| compound | symmetry | system | method | theoretical bandgap energy [eV] | experiment |
|---|---|---|---|---|---|
| Ga2Co2Ir2FeHf | P-4m2, No. 115 | - | DFT-PBEsol | 0.00 | - |
| KNaZn3O4 | Cm | +0.75% biaxial strain in the (001) plane | DFT-HSE06 | 2.85 | - |
| In3BN4 | P-6m2 | - | DFT-PBEsol | 0.00 | - |
| Pb2Mn2Ba | I4/mmm, No. 139 | using the BaMn2Sn2 cell parameters | DFT-HSE06 | 0.00 | - |
| Sc2Rh4GaAl | P4/mmm | - | rSCAN | 0.00 | - |
| Zn4NbSc | F-43m, No. 216 | - | PBEsol+DMFT | 0.00 | - |
| Pd4NiRh | Amm2, No. 38 | - | DFT-r2SCAN | 0.00 | - |
| pavonite (Bi3AgS5) | - | - | r2SCANh | 1.17 | band gap = 0.6 eV (polycrystal, 295 K, diffuse reflectance absorption edge) |
| Hg3PbSSe3 | P3m1, No. 156 | - | DFT-HSE06 | 0.75 | - |
| ZnPb3Se3Te | Pmm2, No. 25 | - | MN12-SX | 0.62 | - |
| YGeTaO6 | P-31c, No. 163 | - | DD-PBE0 | 5.81 | - |
| InZr2N | P6_3/mmc, No. 194 | +0.8% (0001) biaxial strain | DFT-HSE06 | 0.00 | - |
| Mg2Ir3Ga | R-3m | - | DFT-HSE06 | 0.00 | - |
| V2Ti2CN3 | Cmmm, No. 65 | uniaxial [001] strain of +3.6% | DFT-r2SCAN | 0.00 | - |
| GaCr2C MAX phase | - | - | WC | 0.00 | band gap = 0 eV (Cr2AlC type, a metal, no gap) |
| C10H14O4Pt | P-1 | +1% biaxial strain in the (001) plane | DFT-HSE06 | 3.54 | - |